## ZnTa3B8 (P6/mmm), on the lattice of MgTa3B8
HSE06 results
electronic density of states near the Fermi level (within about 0.4 eV): 0.198 states/eV per atom

## Ra4BiP3H4 (R3m)
rMS-RPBEl results
hole eff. mass (directional harmonic avg.): 0.287 mₑ

## CaAuF5 (P-1), biaxial ε∥ = -0.5%, (001) plane
HSE06 results
calculated direct band gap: 4.646 eV

## PtPbF6 (R-3), on the lattice of PdPbF6
HSE06 results
calculated band gap: 4.17 eV

## MnPtF6 (R-3), +2% uniaxial strain along [11-20]
HSE06 results
c-axis length: 13.88 angstrom
crystal density: 5.213 g cm⁻³
average nearest-neighbor distance ⟨dNN⟩: 1.955 angstrom
d_min(Pt–first shell): 1.934 angstrom
largest Pt–ligand distance in the first coordination shell: 1.935 angstrom
experiment: unstrained MnPtF6 (LiSbF6 type, R-3): density 5.64 g/cm³ (powder); unstrained MnPtF6 (R-3): a = 5.09, c = 14.23 Å

## Ti6Si2P (P-62m), fixed Ti6Ga2P cell
MS2 results
electronic density of states near the Fermi level (within about 0.2 eV): 0.464 states/eV per atom

## ZnAsP (I212121)
LDA results
calculated direct band gap: 1.306 eV

## CdI2-type hafnium(IV) selenide, under 1.5 GPa
HSE06+D3(BJ) results
calculated band gap: 0.55 eV
experiment: HfSe2 (P-3m1) at ambient pressure: band gap 1.1 eV